First-principles data

When K2WO4 (potassium tungstate) (C2/m, No. 12) is calculated with optB88-vdW, the unit-cell parameter a is 12.349 Å, the b is 6.072 Å, the lattice parameter c is 7.527 Å and the β is 115.59 °. Experimentally, it has a = 12.39, b = 6.105, c = 7.56 Å (crystal structure determination, on the paper's own axes).

We ran vdW-DF-cx on Ba2GdInSe5 (Cmc21) and found that its cell volume per atom is 29 Å3/atom. Experimentally, it has a volume of 29.57 Å³/atom (153 K, diffraction).

When gamma′-trinickel aluminide (Pm-3m, No. 221) is calculated with PBE+D3, the second-order elastic constant C33 is 270 GPa, the second-order elastic constant C44 is 149 GPa and the second-order elastic constant C66 is 149 GPa. When it is measured, the C44 is 120 GPa (γ').

We ran HSE06+D3 on Ba8Sn4S15 (Pca21) and found that its calculated band-gap energy is 2.8 eV. Experimentally, it has a band gap of 2.31 eV (orthorhombic).

When CaV2O6 (C2/m) is calculated with rVV10, the formation energy from the elements is -2.8 eV atom⁻¹. Experiment gives it a formation enthalpy of -2329 kJ/mol (298 K, Kubaschewski's thermochemical tables).

When Li2Pd3B (P4332, No. 212) is calculated with vdW-DF3-opt2, the compressional wave velocity vp is 4.77 km s⁻¹, the transverse sound velocity is 2.08 km s⁻¹ and the Debye temperature θD is 293 K. When Li2Pd3B (P4332) is measured, the Debye temperature is 221 K (cubic, calorimetric, low-temperature fit, normal state at 7 T, heat capacity).

When zinc-blende cadmium telluride is calculated with PET-MAD, Reuss's bound at 300 K, on a structure that the potential relaxed and DFT didn't, the incompressibility is 36 GPa. When CdTe (F-43m) is measured, the bulk modulus is 42.1 GPa.

When 1T-iron(II) iodide is calculated with vdW-DF-cx, the formation energy from the elements is -0.1 eV atom⁻¹. As measured, FeI2 (P-3m1) has a formation enthalpy of -25 kcal/mol, or -0.361 eV/atom (298 K).

We ran PBE+D3 on goslarite (ZnSO4·7H2O) and found that its incompressibility is 29 GPa.

When Yb2CdS4 (Fd-3m) is calculated with HSEsol, the unit-cell parameter a is 11.011 Å. Measurements on Yb2CdS4 (Fd-3m) find a = 11.04 Å (spinel).

We ran r2SCAN+rVV10 on Mg7Si4O14(OH)2 (C2, No. 5) and found that its cell volume per atom is 9 Å3/atom. In experiments on Mg7Si4O14(OH)2 (Pmma), the volume is 9.28 Å³/atom (diffraction).

When thio-LISICON Li4GeS4 is calculated with r2SCAN+D3, the calculated Eg (direct) is 2.99 eV. Measurements on it find a band gap of 4.13 eV (orthorhombic).

When fluorite-type strontium chloride (Fm-3m, No. 225) is calculated with RPBE, the cell volume per atom is 31 Å3/atom. Experiment gives SrCl2 (Fm-3m) a volume of 28.23 Å³/atom (diffraction).

We ran hybrid DFT (HSE06) on chalcopyrite copper indium telluride and found that its Debye temperature θD is 203 K. As measured, it has a Debye temperature of 195 K (chalcopyrite, calorimetric, 0 K value, low-temperature specific heat).

We ran PET-OMat (a learned potential that was trained on PBE), at its own relaxed structure and not DFT's on Fe2P-type Pt2Ge (P-62m) and found that its formation energy from the elements is -0.3 eV atom⁻¹.

When Yb-211 (BaYb2CuO5) is calculated with HSEsol, the total magnetic moment per atom is 0.0 Bohr magnetons per atom.